Formula & Symmetry & System & Theory & Remark & Result & experimental value \\
\hline
germanium & - & (111) surface, 13.3 Å film, hydrogen-capped & r²SCAN & - & conduction band minimum below the vacuum level 4.09 eV & - \\
6H-silicon carbide & P6$_3$mc & Si-site In (InSi) (site 1 of 3), 1 in 24 & DFT-LDA & doubtful: it includes the strain energy of another functional's geometry & substitution energy 4.31 eV & - \\
copper(II) ferrite & I4$_1$/amd & - & GGA-PBEsol & - & lattice parameter a 5.696 Å; lattice constant c 8.054 Å & a = 5.86, c = 8.7 Å (tetragonally distorted H1_1 (spinel)) \\
antifluorite dipotassium sulfide & - & - & MACE-MPA-0 (machine-learned potential) & - & formation enthalpy -1.06 eV/atom & formation enthalpy -91 kcal/mol (298 K) \\
BrInO$_3$Sn & Pmmm & - & GGA-PBE & - & density of states within about 0.4 eV of the Fermi energy 0.118 states/eV per atom & - \\
metallic rhodium & - & (111) surface, 4.4 Å film & vdW-DF-C09 & - & work function 5.19 eV & work function 5.46 eV (single crystal, (111) face, recommended value from a review of measurements) \\
MgZn2O3 & P2/m & neutral Zn vacancy (site 3 of 3), 48-atom cell & GGA-PBE & - & average nearest-neighbor outward relaxation at the defect site 0.136 Å; largest displacement of a host atom 0.142 Å & - \\
δ1-molybdenum mononitride & - & - & GGA-PBEsol & - & mean atomic volume 9.9 Å³ per atom & MoN (P63mc): volume 10.01 Å³/atom (diffraction) \\
HfMoO$_5$ & Pm & - & r²SCAN & - & mean atomic volume 13.5 Å³ per atom & - \\
SrCa & P4/mmm & (110) surface, 11.5 Å film & AM05 & - & γ$_{surf}$ 0.42 J/m2 & - \\
ordered W$_{0.8}$Mo$_{0.2}$ & Fmmm & (010) surface, 4.5 Å film & EAM (force field) & - & γ$_{surf}$ 2.48 J/m2 & - \\
rock-salt lead sulphide & - & neutral interstitial Cu (Cu$_{i}$), 32-atom cell, Pb-rich & SevenNet-l3i5 (machine-learned potential) & - & formation energy 0.82 eV & - \\
TaW$_4$Y & F$\bar{4}$3m & Ta-site Zr (ZrTa), 1 in 4 & revTPSS & doubtful: it includes the strain energy of another functional's geometry & substitution energy -0.41 eV & - \\
wolframite-type scandium tantalate & - & neutral Ta antisite on the Sc site (TaSc), 24-atom cell & r²SCAN & - & total spin magnetic moment of the cell 2 μB & - \\
ordered Ti$_2$Mo$_{0.5}$W$_{0.5}$NiSi$_4$ & Cm & - & GGA-PBEsol & - & mean atomic volume 13.9 Å³ per atom & - \\
CrMnO$_4$ & P2$_1$/m & O-site N (NO) (next to 2 Cr and 1 Mn), 6.25% N & GGA-PBEsol & - & computed ε(lowest unoccupied) − ε(highest occupied) 0.000 eV & - \\
HfO2 & P42/nmc & (100) surface, 14.4 Å film & GGA-PBE & - & mean nearest-neighbour distance 2.052 Å; film thickness t from the outermost nuclear positions 13.21 Å; shortest interatomic distance d$_{min}$ 2.017 Å & - \\
L10 FeNi & P4/mmm & - & GGA-PBEsol & - & density of states within about 0.2 eV of the Fermi energy 0.627 states/eV per atom; Fermi velocity averaged over the Fermi surface 4.597 10⁵ m/s; spin polarization P close to the Fermi level -33.63 %; maximum spin magnetic moment on a single atom 2.560 μB & Fe0.5Ni0.5 (alloy, Fm-3m): ordered moment 2.6 μB (for Fe, neutron diffraction and magnetometry) \\
MgO$_2$Sn & P2$_1$/m & (010) surface, 7.0 Å film & HSE06+D3(BJ) & - & computed minimum direct band gap 2.716 eV & - \\
BaFe$_2$LaO$_6$ & Fm$\bar{3}$m & - & MACE-MPA-0 (machine-learned potential) & - & bulk modulus B$_0$ 169 GPa & - \\
B$_2$MnNb & Amm2 & (010) surface, 6.4 Å film & GGA-PBE & - & mean nearest-neighbour distance 1.973 Å; film thickness t from the outermost nuclear positions 5.514 Å; shortest interatomic distance d$_{min}$ 1.569 Å & - \\
rutile GeO2 & P42/mnm & N substituting for O, 1 in 16 & r²SCAN & - & lattice parameter a 4.424 Å; lattice constant c 2.880 Å; avg. dopant–NN distance (3 neighbors) 1.919 Å; volume change per atom 0.961 % & - \\
ordered SnSe$_{1.5}$S$_{0.5}$ & R$\bar{3}$m & - & SevenNet-l3i5 (machine-learned potential) & - & formation enthalpy -0.34 eV/atom & - \\
AgPb & Pm-3m & (110) surface, 15.5 Å film & GGA-PBEsol & doubtful: it includes the strain energy of another functional's geometry & γ$_{surf}$ 0.58 J/m2 & - \\
GaAlNP & P3m1 & (11-20) surface, 5.2 Å film & GGA-PBEsol & - & γ$_{surf}$ 0.77 J/m2 & - \\
FeB-type manganese monoboride & Pnma & - & GGA-PBEsol & - & density of states within about 0.2 eV of the Fermi energy 0.556 states/eV per atom; spin polarization P close to the Fermi level 29.33 %; maximum spin magnetic moment on a single atom 1.736 μB & - \\
Co$_3$GeSi$_2$Ti$_3$ & P$\bar{6}$2m & - & optB86b-vdW & doubtful: it includes the strain energy of another functional's geometry & formation enthalpy -0.72 eV/atom & - \\
ordered Ge$_{0.5}$Si$_{0.5}$O$_2$ & Cmmm & neutral vacancy on the O sublattice (VO) (next to 2 Ge and 1 Si), 24-atom cell & GGA-PBEsol & - & computed largest energy gap near the Fermi level 2.078 eV; computed ε(lowest unoccupied) − ε(highest occupied) 2.078 eV & - \\
Al3B5N8 & Cm & - & PET-OMat-S (machine-learned potential) & - & formation enthalpy -1.00 eV/atom & - \\
theta-TaN & P-6m2 & - & rSCAN & - & computed bandgap energy 0.00 eV & TaN (ε, hexagonal, P-62m): band gap 0 eV (a metal, no gap) \\
TaNbCN & Cm & (010) surface, 4.5 Å film & GGA-PBE & - & work function 4.07 eV & - \\
MoS$_2$Se$_2$Ta & P3m1 & Ta-site Sb (SbTa), 1 in 4 & MS2 & - & density of states within about 0.4 eV of the Fermi energy 0.238 states/eV per atom & - \\